When Au3Ga [Pnma] is calculated with DFT (PBEsol), the near-Fermi-level density of states (DOS, window half-width ≈ 0.4 eV) is 0.248 states/eV per atom and the relative energy vs. the Immm polymorph is 5.88 meV atom⁻¹. When Ti5Ge3O [P6_3/mcm] is calculated with DFT (r2SCAN), the near-Fermi-level density of states (DOS, window half-width ≈ 0.4 eV) is 0.532 states/eV per atom. When Ti3Rh6Fe2Ni intermetallic [C2/m] is calculated with DFT (PBEsol), the near-Fermi-level density of states (DOS, window half-width ≈ 0.4 eV) is 1.009 states/eV per atom, the near-EF spin polarization is -15.26 % and the maximum atom-resolved spin moment is 2.285 Bohr magnetons. When MgO10 [P4/mmm] is calculated with DFT-LDA, the near-Fermi-level density of states (DOS, window half-width ≈ 0.4 eV) is 0.711 states/eV per atom. We ran PBEsol+SOC on NpCo2 [R-3m] and found that its near-Fermi-level density of states (DOS, window half-width ≈ 0.4 eV) is 2.091 states/eV per atom, its maximum atom-resolved spin moment is 1.716 Bohr magnetons and its maximum absolute m_orb over all atomic sites is 1.374 Bohr magnetons. When NpCo2 (Fd-3m) is measured, the ordered moment is 0.5 μB (powder, for Np, 5 K, polarized neutron diffraction at 60 kOe). When Nb2Pt3S4Se6 [P3m1] (using the V2Pt3S4Se6 cell parameters) is calculated with rev-vdW-DF2, the near-Fermi-level density of states (DOS, window half-width ≈ 0.4 eV) is 0.421 states/eV per atom. When Zr6Co4AgAu [I4/mmm] (+0.5% uniaxial strain along [001]) is calculated with DFT (r2SCAN), the near-Fermi-level density of states (DOS, window half-width ≈ 0.4 eV) is 1.097 states/eV per atom, the energy relative to the unstrained structure is 0.097 meV atom⁻¹ and the longitudinal stress in uniaxial tension (+) or compression (−) is 0.232 GPa. When Au8Ag3 intermetallic [C2/m] (+3% equibiaxial strain in (001), other strain components zero) is calculated with r2SCAN+SOC, the near-Fermi-level density of states (DOS, window half-width ≈ 0.4 eV) is 0.271 states/eV per atom. We ran HSEsol on Ru3PtNi2 intermetallic [Pmma] and found that its near-Fermi-level density of states (DOS, window half-width ≈ 0.4 eV) is 0.901 states/eV per atom. We ran rev-vdW-DF2 on Zr5S2Se4Te4 [P3m1] and found that its near-Fermi-level density of states (DOS, window half-width ≈ 0.4 eV) is 0.303 states/eV per atom. We ran rev-vdW-DF2 on MoTi3S4Se4 [P3m1] and found that its near-Fermi-level density of states (DOS, window half-width ≈ 0.4 eV) is 0.419 states/eV per atom. We ran AM05 on Ni2Pd4Cu3In3 [P3m1] (at 3 GPa) (remark: doubtful: the average over energy may be far from the value at the Fermi level itself, and can even change the other way) and found that its near-Fermi-level density of states (DOS, window half-width ≈ 0.4 eV) is 0.565 states/eV per atom. We ran DFT (r2SCAN) on Ta2MnCuPt12 intermetallic [I4/mmm] (biaxially strained by +1% in the (001) plane) and found that its near-Fermi-level density of states (DOS, window half-width ≈ 0.4 eV) is 0.574 states/eV per atom, its near-EF spin polarization is 4.51 % and its maximum atom-resolved spin moment is 4.164 Bohr magnetons. When the ruthenium tin silicide Ru5Sn2Si [I4/mmm] is calculated with DFT (PBEsol) (remark: doubtful), the near-Fermi-level density of states (DOS, window half-width ≈ 0.4 eV) is 0.825 states/eV per atom, the near-EF spin polarization is -7.52 %, the Voigt–Reuss–Hill shear modulus is 50.40 GPa, the Hill-averaged Young's modulus is 140.5 GPa, the maximum zone-centre phonon frequency ω_max of the modelled cell is 307.5 1/cm and the maximum atom-resolved spin moment is 0.734 Bohr magnetons. When NbSb6O12 [R-3] (using the NbBi6O12 cell parameters) is calculated with DFT (r2SCAN), the near-Fermi-level density of states (DOS, window half-width ≈ 0.4 eV) is 0.325 states/eV per atom. We ran vdW-DF2 on Pt2Co3Ni2Al7 intermetallic [P2/m] (shear strain of +1.5% between the [010] and [100] directions) and found that its near-Fermi-level density of states (DOS, window half-width ≈ 0.4 eV) is 0.500 states/eV per atom, its near-EF spin polarization is -10.96 % and its maximum atom-resolved spin moment is 0.721 Bohr magnetons.